With rVV10, we obtain for tetragonal HgAt2 (P42/nmc, No. 137) a c44 of 7.97 GPa and a ν_VRH of 0.363.
Calculations on trigonal Sc3LaAl8 (P3m1, No. 156) with MACE-MPA-0 (machine-learned potential) yield a c44 of 55.62 GPa, a ν_VRH of 0.237, a polycrystalline longitudinal sound velocity of 6.672 km/s, an aggregate shear-wave velocity V_S of 3.915 km/s and a Debye temperature from elastic constants of 480.7 K.
Calculations on AgPdAu6 (I4/mmm) with PBEsol yield a c44 of 45.21 GPa, a ν_VRH of 0.418, a polycrystalline longitudinal sound velocity of 3.478 km/s, an aggregate shear-wave velocity V_S of 1.304 km/s and a Debye temperature from elastic constants of 172.7 K.
Calculations on rhombohedral NiRhAl2 (R3m, No. 160) with PET-OMat-S (machine-learned potential) yield a c44 of 58.24 GPa, a ν_VRH of 0.290, a polycrystalline longitudinal sound velocity of 5.899 km/s, an aggregate shear-wave velocity V_S of 3.207 km/s and a Debye temperature from elastic constants of 443.6 K.
With PET-OMat-S (machine-learned potential), we obtain for tetragonal TiNbZn6 (P4/mmm, No. 123) a c44 of 84.90 GPa, a ν_VRH of 0.289, a polycrystalline longitudinal sound velocity of 5.136 km/s, an aggregate shear-wave velocity V_S of 2.800 km/s and a Debye temperature from elastic constants of 375.4 K.
With PET-MAD-S 1.6 (machine-learned potential), we obtain for rhombohedral Mg3Hg2Te5 (R3m, No. 160) a c44 of 9.75 GPa, a ν_VRH of 0.365, a polycrystalline longitudinal sound velocity of 3.093 km/s, an aggregate shear-wave velocity V_S of 1.427 km/s and a Debye temperature from elastic constants of 147.0 K.
Calculations on tetragonal RhCu2Al (P4/mmm, No. 123) with MACE-MPA-0 (machine-learned potential) yield a c44 of 102.2 GPa, a ν_VRH of 0.353, a polycrystalline longitudinal sound velocity of 5.481 km/s, an aggregate shear-wave velocity V_S of 2.615 km/s and a Debye temperature from elastic constants of 372.9 K.
With PBEsol, we obtain for cubic perovskite YAlO3 (Pm-3m, No. 221) a c44 of 152.7 GPa, a ν_VRH of 0.220, a polycrystalline longitudinal sound velocity of 8.645 km/s, an aggregate shear-wave velocity V_S of 5.179 km/s and a Debye temperature from elastic constants of 793.7 K. As measured, YAlO3 (Pnma) has a longitudinal speed of sound of 8.13 km/s (at room temperature, from the elastic moduli and density). As measured, YAlO3 (perovskite structure, Pnma) has a transverse speed of sound of 4.57 km/s (polycrystal).
Calculations on trigonal NbZr2SiC4 (P3m1, No. 156) with MACE-MPA-0 (machine-learned potential) yield a c44 of 26.12 GPa, a ν_VRH of 0.399, a polycrystalline longitudinal sound velocity of 6.275 km/s, an aggregate shear-wave velocity V_S of 2.578 km/s and a Debye temperature from elastic constants of 355.8 K.
With LDA, we obtain for YLiO2 (R-3m) a c44 of -2.13 GPa.
Calculations on rhombohedral CdHg6Se5Te2 (R3m, No. 160) with N12 yield a c44 of 12.46 GPa, a ν_VRH of 0.348, a polycrystalline longitudinal sound velocity of 2.878 km/s, an aggregate shear-wave velocity V_S of 1.389 km/s and a Debye temperature from elastic constants of 147.8 K.
With PET-OMAD-S (machine-learned potential), we obtain for hexagonal Ba3SrGa4Si4 (P-6m2, No. 187) a c44 of 38.31 GPa, a highest Γ-point phonon frequency of the simulation cell of 347.1 cm-1, a ΔE_mix vs. P-6m2 SrGaSi and P-6m2 BaGaSi of 4.103 meV atom⁻¹, a ν_VRH of 0.194, a polycrystalline longitudinal sound velocity of 4.541 km/s and an aggregate shear-wave velocity V_S of 2.798 km/s.
Calculations on hexagonal MgZr6Sn (P-6m2, No. 187) with PET-OMAD-S (machine-learned potential) yield a c44 of 40.61 GPa, a ν_VRH of 0.315, a polycrystalline longitudinal sound velocity of 4.644 km/s, an aggregate shear-wave velocity V_S of 2.411 km/s and a Debye temperature from elastic constants of 288.6 K.
Calculations on trigonal HfTiSn2C4 (P3m1, No. 156) with PET-MAD-S 1.6+D3(BJ) (machine-learned potential) yield a c44 of 45.21 GPa, a ν_VRH of 0.323, a polycrystalline longitudinal sound velocity of 5.775 km/s, an aggregate shear-wave velocity V_S of 2.956 km/s and a Debye temperature from elastic constants of 398.6 K.
Calculations on tetragonal LaTaGe (P4/nmm, No. 129) with PET-OMat-S (machine-learned potential) yield a c44 of 15.54 GPa and a ν_VRH of 0.335.
With MACE-MPA-0+D3(BJ) (machine-learned potential), we obtain for CsSrGaCl6 (P312) a c44 of 7.55 GPa, a ν_VRH of 0.348, a polycrystalline longitudinal sound velocity of 2.847 km/s, an aggregate shear-wave velocity V_S of 1.376 km/s and a Debye temperature from elastic constants of 141.1 K.